Task: estimate the r2SCAN+rVV10 result for fluorite-type CoF2.
Answer: cell volume per atom 10.1 A^3/atom
Experiment gives CoF2 (P42/mnm) a volume of 11.69 Å³/atom (diffraction).

Task: estimate the r2SCAN+rVV10 result for ScOBr·H2O in P21/m.
Answer: cell volume per atom 13.7 A^3/atom

Task: estimate the r2SCAN+rVV10 result for the lithium strontium chloride LiSrCl3 in P63/m, #176.
Answer: cell volume per atom 21.5 A^3/atom

Q: What does GGA-PBE give for K2CuNbSe4 in Fddd?
A: The cell volume per atom is 30.4 A^3/atom.

Q: What does r²SCAN give for Ca2YSbO6 in P21/c, #14?
A: The cell volume per atom is 13.1 A^3/atom.

Q: What does r²SCAN give for intermetallic Mg5Ga2 in Ibam, #72?
A: The cell volume per atom is 20.2 A^3/atom.
When Mg5Ga2 (Ibam) is measured, the volume is 20.68 Å³/atom (diffraction).

Task: estimate the r2SCAN+D4 result for Ti2Nb2S5 in R3m.
Answer: cell volume per atom 16.5 A^3/atom

Q: What does r²SCAN give for the tantalum vanadium rhenium boride TaV2ReB8 in P6/mmm, #191?
A: The cell volume per atom is 8.3 A^3/atom.

Task: estimate the r2SCAN+U result for the sodium nickel manganese oxide NaNiMn2O6 in C2/m, #12.
Answer: cell volume per atom 11.9 A^3/atom

Task: estimate the r²SCAN result for SrBeSi2N4 in R3, #146.
Answer: cell volume per atom 12.0 A^3/atom

Task: estimate the r2SCANh result for SrTeO4 in Pbcn.
Answer: cell volume per atom 15.3 A^3/atom
Experiment gives it a volume of 15.40 Å³/atom (295 K, diffraction).

Q: What does r²SCAN give for the strontium bismuth cobalt oxide SrBiCo2O6 in P1, #1?
A: The cell volume per atom is 11.3 A^3/atom.

Q: What does r²SCAN give for intermetallic CeRu2Al2 in P-3m1, #164?
A: The cell volume per atom is 17.9 A^3/atom.

Task: estimate the r2SCAN+U result for the strontium manganese iron oxide Sr3MnFeO7 in I4mm, #107.
Answer: cell volume per atom 12.3 A^3/atom

Q: What does r²SCAN give for CsFe2Sb2 in Cmcm?
A: The cell volume per atom is 28.9 A^3/atom.
Experimentally, CsFe2Sb2 (I4/mmm) has a volume of 24.62 Å³/atom (diffraction).

Q: What does r²SCAN give for Cs2CdGeTe4 in I-42m, #121?
A: The cell volume per atom is 39.5 A^3/atom.

Task: estimate the r²SCAN result for Th2(Te2O6)(SO4)2 in P21/c.
Answer: cell volume per atom 14.6 A^3/atom
Measurements on it find a volume of 14.48 Å³/atom (293 K, diffraction).

Q: What does r²SCAN give for intermetallic Lu3Ni2 in R-3, #148?
A: The cell volume per atom is 20.5 A^3/atom.

Q: What does r²SCAN give for the manganese tin sulfide MnSnS3 in R3c, #161?
A: The cell volume per atom is 20.8 A^3/atom.

Q: What does HSE06+D3 give for the potassium manganese gold fluoride K2MnAuF8 in C2/m, #12?
A: The cell volume per atom is 15.7 A^3/atom.

Q: What does r²SCAN give for intermetallic Zr2Pb in I4/mmm, #139?
A: The cell volume per atom is 23.6 A^3/atom.

Task: estimate the r2SCAN+rVV10 result for the cesium strontium iodide Cs2SrI4 in I-42d, #122.
Answer: cell volume per atom 45.6 A^3/atom

Task: estimate the r²SCAN result for the nickel zirconium niobium telluride NiZr2NbTe6 in P-1, #2.
Answer: cell volume per atom 29.4 A^3/atom

Q: What does GGA-PBE give for the scandium hafnium silicide ScHfSi in Fmmm, #69?
A: The cell volume per atom is 19.3 A^3/atom.